Computed values

Co3MoN4 (No. 31) by DFT (PBEsol) => D(E) averaged from about 0.4 eV below to about 0.4 eV above EF 0.617 states/eV per atom
Cd2Sn2NAs3 (No. 5) by DFT (r2SCAN) => average volume per atom 24.5 Å³ per atom
lithium borocarbide (No. 187) by DFT (r2SCAN) (remark: without LO-TO splitting) => top zone-centre optical mode 1187 cm⁻¹ [observed: LiBC (hexagonal, ordered B-C layers, P63/mmc): highest zone-centre phonon = 1180 cm⁻¹ (infrared reflectivity)]
Ta3Ir6Cu2Au (No. 71) by DFT (PBEsol) => formation energy -0.39 eV atom⁻¹